Calculated properties

Sr20O35As8 (space group P1) by HSEsol => energy of formation -2.47 eV/atom
Al4Mg19Ba6 (space group F-43m) by DFT (r2SCAN) => energy of formation -0.12 eV/atom
ZnRa2TeO6 (space group P-3m1) by DFT (r2SCAN) => energy of formation -2.13 eV/atom
Cr8GaTe16 (space group P3m1) by r2SCAN+rVV10 => energy of formation -0.37 eV/atom
La4W6O23F (space group P-1) by hybrid DFT (HSE06) => energy of formation -2.70 eV/atom
MgCa3Li6P2N8 (space group P1) by DFT (r2SCAN) => energy of formation -1.04 eV/atom
Al17Sc6Ca43 (space group P1) by DFT (r2SCAN) => energy of formation -0.14 eV/atom
In31AuP31I (space group R3m) by r2SCAN+rVV10 => energy of formation -0.33 eV/atom
Fe9Co4Zn12 (space group I4/mmm) by DFT (r2SCAN) => energy of formation 0.01 eV/atom
Cu2ScAs2 (space group P-3m1) by r2SCAN+rVV10 => energy of formation -0.64 eV/atom
ULaS2 (space group R-3m) by DFT (r2SCAN) => energy of formation -2.07 eV/atom
In4Zr5 (space group I4/mmm) by DFT (r2SCAN) => energy of formation -0.38 eV/atom
Ba24TlN8F23 (space group Cm) by r2SCANh => energy of formation -2.75 eV/atom
Ge40Sb7 (space group P31m) by r2SCAN+rVV10 => energy of formation 0.07 eV/atom
CuSi4P3 (space group Cm) by DFT (r2SCAN) => energy of formation -0.15 eV/atom
Mg2AsN3 (space group Cmc21) by hybrid DFT (HSE06) => energy of formation -0.54 eV/atom
Au10Cu2Pd3 (space group Cm) by DFT (r2SCAN) => energy of formation -0.06 eV/atom
HfNF (space group P4/mmm) by r2SCAN+rVV10 => energy of formation -2.76 eV/atom
In3PtIr5GeS4 (space group P2) by hybrid DFT (HSE06) => energy of formation -0.46 eV/atom
VNiPt2 (space group I4/mmm) by DFT (r2SCAN) => energy of formation -0.47 eV/atom
Bi2WO6 (space group P212121) by hybrid DFT (HSE06) => energy of formation -1.59 eV/atom; vs lab value: Bi2WO6 (Pca21): formation enthalpy = -1441 kJ/mol (oxide-melt solution calorimetry)
Zr5Y2O13 (space group P1) by DFT (r2SCAN) => energy of formation -3.79 eV/atom
Sn4Ge4Cl3F13 (space group P1) by r2SCAN+rVV10 => energy of formation -2.10 eV/atom
RhPtNaO4 (space group Pnma) by DFT (r2SCAN) => energy of formation -1.05 eV/atom